Computed values

Crystal & Symmetry & Case & Functional & Remark & Result & experiment \\
\hline
Pb$_2$SSe & - & two-dimensional structure, +2% in-plane uniaxial strain perpendicular to the shortest lattice vector, other dimensions fixed & PBEsol & doubtful & ionization energy 4.38 eV & - \\
Se$_3$TaTeW & P3m1, No. 156 & - & rev-vdW-DF2 & - & formation energy -0.51 eV per atom & - \\
C & - & two-dimensional structure, +2% in-plane uniaxial strain perpendicular to the shortest lattice vector, other dimensions fixed & non-SCC DFTB+LJ (tight binding) & doubtful: the k-mesh, or the interpolation on it, may be too coarse; without LO-TO splitting & highest zone-center phonon 1681 cm⁻¹ & - \\
Y6ScAlN8 & R-3m & - & PET-OMAD-S (machine-learned potential) & - & bulk modulus 174 GPa & - \\
rock-salt SrTe & Fm$\bar{3}$m, No. 225 & - & LAK & - & volume 39.1 Å³ per atom & - \\
C$_6$Si$_5$Sn & Cm, No. 8 & - & PBE & - & formation energy -0.05 eV per atom & - \\
rock-salt TiN & Fm-3m & -1.5% biaxial strain in the (001) plane & MEAM (force field) & - & energy relative to the unstrained cell 10.46 meV/atom; mean in-plane stress, positive in tension -12.11 GPa & - \\
AlCd$_7$ & P4/mmm, No. 123 & - & PBE & - & density of states within about 0.2 eV of the Fermi level 0.341 states/eV per atom & - \\
MgO & - & - & PBEsol & - & static dielectric constant 10.0 & static permittivity 9.83 (low frequency) \\
InBN2 & P3m1 & - & PBEsol & doubtful & mean electronic relative permittivity 8.083 & - \\
Cu$_3$KS$_4$V & P$\bar{4}$3m, No. 215 & - & PBEsol & - & formation energy -0.59 eV per atom & - \\
As$_2$Cu$_3$K$_3$ & R$\bar{3}$m, No. 166 & - & PBE & - & computed smallest direct gap 1.339 eV & - \\
Al$_2$Si & P$\bar{3}$m1, No. 164 & - & SevenNet-l3i5 (machine-learned potential) & - & volume 15.7 Å³ per atom & - \\
HfSSe & P-3m1 & P-3m1 order with 38% unlike pairs & PBE+D3(BJ) & - & formation energy -1.51 eV per atom & - \\
wurtzite SeZn & - & -2% (0001) biaxial strain & PBE & - & energy relative to the unstrained cell 7.763 meV/atom; mean in-plane stress, positive in tension -2.557 GPa & - \\
orthorhombic perovskite InLaO$_3$ & - & - & PBE & - & longest distance from O to its first shell of neighbours 2.496 Å & - \\
AsGa & - & -2% (001) biaxial strain & r2SCAN & - & energy relative to the unstrained cell 7.305 meV/atom; mean in-plane stress, positive in tension -2.665 GPa & - \\
N$_4$Nb$_3$Zr & Pm$\bar{3}$m, No. 221 & - & MACE-MPA-0 (machine-learned potential) & - & volume 11.4 Å³ per atom & - \\
AlInRb$_2$Se$_4$ & I$\bar{4}$2m, No. 121 & - & PBEsol & - & density 4.570 g/cm³; mean distance to the nearest neighbour 2.692 Å; lattice constant a 8.233 Å; lattice constant c 6.740 Å; mean distance from the Al site to its 4 nearest neighbours 2.437 Å & - \\
cubic O$_3$SrZr & Pm$\bar{3}$m, No. 221 & under an applied pressure of 5 GPa & PBE & - & volume 14.1 Å³ per atom & O3SrZr (Pnma) at ambient pressure: volume 13.79 Å³/atom (diffraction) \\
murashkoite (FeP) & - & - & PBE & - & volume 11.3 Å³ per atom & volume 11.80 Å³/atom (diffraction) \\
GeN$_8$Si$_2$Sn$_3$ & C2, No. 5 & - & PET-OMAD-S (machine-learned potential) & - & shear modulus (Hill average) 67.04 GPa; Young's modulus (Hill average) 174.5 GPa & - \\
Cl$_3$CsSr & P1, No. 1 & - & PET-OMat-S (machine-learned potential) & doubtful & volume 37.6 Å³ per atom & - \\
MoNb$_2$Se$_8$W & Pmm2, No. 25 & +1% (010) biaxial strain & GFN1-xTB (tight binding) & - & density of states within about 0.4 eV of the Fermi level 0.616 states/eV per atom; energy relative to the unstrained cell 1.606 meV/atom; mean in-plane stress, positive in tension 1.174 GPa & - \\